Simulation summary

Cu3Au-type Pt3In, +2.4% axial strain in the [001] direction by r2SCAN => cell volume per atom 16.3 A^3/atom; vs measured: unstrained Pt3In (Pm-3m): volume = 15.86 Å³/atom (diffraction)
cesium dibromoiodide in #194 by LDA => ε(0) 5.5
SrSnP in #129 by r2SCAN (remark: without LO-TO splitting) => top zone-centre optical mode 356 cm-1
Zr2In2N in #166 by r2SCAN => cell volume per atom 19.3 A^3/atom
lithium hexafluorozirconate in #162 by PBEsol => cell volume per atom 11.1 A^3/atom; vs measured: volume = 11.12 Å³/atom (diffraction)
GaBr2I in #2 by r²SCAN+rVV10 => CBM effective mass 0.98 m_0
Y6C3Se2S in #12 by r2SCAN (remark: without LO-TO splitting) => top zone-centre optical mode 462 cm-1
MgYNi2Si2 in #164 by PET-OMat-S (machine-learned potential) (remark: without LO-TO splitting) => top zone-centre optical mode 353 cm-1
BaSrMgAs2 in #8 by HSE06 (remark: doubtful: it includes the strain energy of another functional's geometry) => mixing energy relative to Ba2MgAs2 and Sr2MgAs2 in the Cmc21 structure 7.452 meV atom⁻¹
YScIn2N4 in I4/mmm by r2SCAN => computed smallest direct gap 0.561 eV
CaAgCuSi2 in #119, under an applied pressure of 3 GPa by AM05 => computed band-gap energy 0.00 eV
Li2BaO2 in #164 by r2SCAN (remark: doubtful) => directionally averaged hole effective mass (harmonic mean) 1.638 m_0
NaH2SI in #51 by mBEEF (remark: doubtful) => directionally averaged hole effective mass (harmonic mean) 1.360 m_0
ordered In2Se2.5S0.5 in #8, -1.2% axial strain in the [010] direction by rVV10 => energy relative to the unstrained structure 0.898 meV atom⁻¹, σ (uniaxial, tension positive) -0.917 GPa
LiCuGa2SeS3 in #8 by r²SCAN+D3(BJ)-ATM (remark: doubtful) => directionally averaged hole effective mass (harmonic mean) 0.662 m_0
AlB2-type ZrB2 in P6/mmm by LDA => cell volume per atom 9.9 A^3/atom; vs measured: volume = 10.18 Å³/atom (diffraction)
ordered W0.75Mo0.25S1.25Se0.75 in #156, -0.8% axial strain in the [11-20] direction by HSE06+D3(BJ) => cell volume per atom 17.4 A^3/atom
ZrAlGa2 in #123, cell parameters taken from ZrZnGa2 by LDA => computed band-gap energy 0.00 eV
Li2AgBiBr6 in R3, +3% biaxial strain in the (0001) plane, other dimensions held by HSE06 => computed band-gap energy 3.58 eV
LaZn2GaGe in #44 by PBEsol+D3(BJ) => cell volume per atom 18.3 A^3/atom
strontium orthogermanate in #11 by HSE06 => computed band-gap energy 5.35 eV
CaCdPH in #166 by rev-vdW-DF2 => directionally averaged hole effective mass (harmonic mean) 0.288 m_0, VRH shear modulus G 34.91 GPa, VRH Young's modulus 85.24 GPa, second-order elastic constant C11 106.0 GPa, second-order elastic constant C12 36.09 GPa
phi-AgIn2 in #140 by r2SCAN => lowest zone-center optical phonon frequency (negative if imaginary) 45.74 cm-1
Mg6LaHf in #123 by PBEsol => second-order elastic constant C33 65.68 GPa, second-order elastic constant C44 43.77 GPa, polycrystalline Poisson's ratio ν (Hill average) 0.223, longitudinal wave speed cL in a polycrystal 4.564 km/s, transverse elastic wave velocity in the polycrystal 2.726 km/s, ΘD (elastic) 313.8 K